Compound, Space group, Case, Theory, Remark, Result, measured
S3Se2TeZr3, No. 156, -1.6% isotropic strain within the (0001) plane, r2SCAN+D3(BJ), -, volume 24.3 Å^3/atom, -
Nb4Ta3, No. 160, -, LDA, -, electronic density of states near the Fermi level (within about 0.2 eV) 1.455 states/eV per atom, -
As3Ga2In3Sb2, No. 44, -, PBEsol, -, formation energy per atom -0.13 eV/atom, -
pilsenite (Bi4Te3), R-3m, -, MACE-MPA-0 (machine-learned potential), -, volume 36.4 Å^3/atom, volume 34.22 Å³/atom (diffraction)
Sr3MoO6, C2/m, at 5 GPa, HSE06, -, optical absorption threshold at 10 per micron 4.355 eV; optical reflectance for 589 nm light 12.50 %; real part of the complex refractive index at 589 nm 2.094; extinction coefficient k at 589 nm 0.000; real part of the complex refractive index at 193 nm 1.497; extinction coefficient k at 193 nm 0.614, -
C3S8, P-1, at 6 GPa, r2SCAN+D3(BJ), -, unit cell dimension a 3.873 Å; lattice constant b 8.786 Å; lattice constant c 11.05 Å; D_calc 2.680 g/cm3; mean nearest-neighbour distance 1.734 Å; shortest C–neighbor distance in the first coordination shell 1.360 Å, "C3S8 (P-1): a = 4.42, b = 9.136, c = 11.762 Å (X-ray diffraction, on the paper's own axes)"
Ag2Bi2O4Se2Zr, No. 139, +0.75% isotropic strain within the (001) plane, r²SCAN, doubtful, extinction coefficient k at 589 nm 0.928, -
Ca6F6O2S, No. 162, -, HSE06+D3(BJ), -, lowest Γ-point phonon frequency excluding acoustic modes (imaginary reported as negative) 81.52 cm-1, -
Mg2PbZnTe4, Pm, "+1.5% uniaxial strain along [100], other dimensions held", r²SCAN, -, mean nearest-neighbour distance 2.762 Å; shortest Mg–neighbor distance in the first coordination shell 2.788 Å; longest Mg–X distance (X = first-shell neighbor) 2.957 Å, -
Al7CoTa2Ti2, No. 44, -, r²SCAN, doubtful: it includes the strain energy of another functional's geometry, formation energy per atom -0.35 eV/atom, -
CoMn3, No. 71, -, r²SCAN, -, net magnetic moment μ 3.13 Bohr magnetons per atom, -
Ca2Rh3Pt, R-3m, at 2.5 GPa, TASK, -, electronic density of states near the Fermi level (within about 0.2 eV) 0.672 states/eV per atom, -
AsCu3S3Se, No. 8, "(010) in-plane biaxial strain of -2.25%, no out-of-plane cell relaxation", r²SCAN, -, mean nearest-neighbour distance 2.246 Å; shortest S–neighbor distance in the first coordination shell 2.225 Å; longest S–X distance (X = first-shell neighbor) 2.270 Å, -
Al3GaLa4, No. 12, -, HSE06, -, formation energy per atom -0.52 eV/atom, -
AlInS6Zn3, No. 146, -, GW (G0W0@HSE06), -, theoretical band gap Eg 3.74 eV, -
S2Ta, No. 136, -, r²SCAN, -, formation energy per atom -1.07 eV/atom, S2Ta (phase not stated): formation enthalpy -354 kJ/mol (298.15 K)